Computed values

MnPtCo6 (P4/mmm), shear strain of +1.12% between the [001] and [100] directions
functional: DFT (PBEsol)
remark: not the ground state
largest spin moment on one atom: 2.363 μB
shear stress: 1.603 GPa

MnCoGe (Pnma)
functional: DFT (PBE)
largest spin moment on one atom: 3.180 μB
lab value: ordered moment = 3.54 μB (for Mn, 1.2 K, neutron powder diffraction)

Sr2TiMnO6 (P4/mmm), 12 GPa
functional: DFT (PBE)
remark: not the ground state
largest spin moment on one atom: 2.417 μB

SrTi2Mn2O9 (Pmmn)
functional: r2SCAN meta-GGA
largest spin moment on one atom: 2.880 μB

NaMnAsO4 (Pnma)
functional: PBE+U
largest spin moment on one atom: 4.640 μB

CoZnTe2 (P-4m2)
functional: HSE06 hybrid DFT
largest spin moment on one atom: 2.352 μB

TiNbI8 (C2)
functional: PBE+D3(BJ)
largest spin moment on one atom: 0.701 μB

MnFe2Al (I4/mmm)
functional: DFT (PBEsol)
largest spin moment on one atom: 2.156 μB